First-principles data

When rock-salt VN [Fm-3m] is calculated with PET-OMAD-S (machine-learned potential), the polycrystalline longitudinal elastic wave velocity vl is 9.069 km/s, the shear sound speed (polycrystalline) is 4.898 km/s and the Debye characteristic temperature from elastic data is 799.6 K. As measured, it has a Debye temperature of 527 K (NaCl type, 298 K, diffraction, X-ray Debye-Waller factors). When MnCr2O4 (manganese chromium oxide) [F-43m] (+2% biaxial strain in the (001) plane, other dimensions held) is calculated with SevenNet-0 (machine-learned potential), the E(ε) − E(0) is 7.845 meV/atom and the ⟨σ∥⟩ (tension positive) is 5.343 GPa. We ran r²SCAN+D3(BJ) on Al6P5As [P-4m2] and found that its cell volume per atom is 20.7 Å³ per atom. We ran r2SCAN on BaLiTeF [P4/nmm] (-2.4% biaxial strain in the (110) plane, other dimensions held) and found that its E(ε) − E(0) is 8.941 meV/atom and its ⟨σ∥⟩ (tension positive) is -2.324 GPa. When orthorhombic tridymite (SiO2) [C222_1] is calculated with BKS (force field), the cell volume per atom is 14.8 Å³ per atom. In experiments on it, the volume is 15.08 Å³/atom (diffraction). When SrZrPt2Bi2 [R3m] (+1.5% biaxial strain in the (0001) plane) is calculated with PBE, the cell volume per atom is 27.2 Å³ per atom. We ran PET-OMat-S (machine-learned potential) on Pb3GeSn2 [P3m1] and found that its B0 is 30 GPa. We ran PW91 on NaCl-type InSb and found that its cell volume per atom is 29.1 Å³ per atom. When InSb (F-43m) is measured, the volume is 33.98 Å³/atom (diffraction).